Calculated properties

Formula  Space group  System  Theory  Remark  Calculated Eg [eV]  measured
Al3Cs3RbS8Tl  Cc  start: r²SCAN  GW (G0W0@r²SCAN)  -  3.44  -
AsCa3N  Cmcm  -  r²SCAN  -  0.00  -
Ge8MoSi8Sn15  C2  -  r²SCAN  -  0.37  -
Na2ZnSiTe4  I-42m  -  r²SCAN+rVV10  -  0.81  -
GaKO8Ti3  P2/m  -  HSE06  -  4.27  -
Ca2GeSnTe4  R-3m  -  HSE06  -  1.59  -
BaNb2O6  Pbcn  -  HSE06  -  5.05  BaNb2O6 (C2221): band gap = 3.84 eV (powder, diffuse reflectance)
Ca8Ga12O27  R3m  -  HSEsol  -  4.48  -
W8Mo5Te26  Ama2  -  HSE06  -  1.48  -
NaIr4GaAl2Ge  P4/nmm  -  HSE06  -  0.00  -
Cs2Cu2O6SnTi  P2/c  -  HSE06  -  2.55  -
orthorhombic ErO14P5  -  -  HSE06  4f levels left out  7.66  -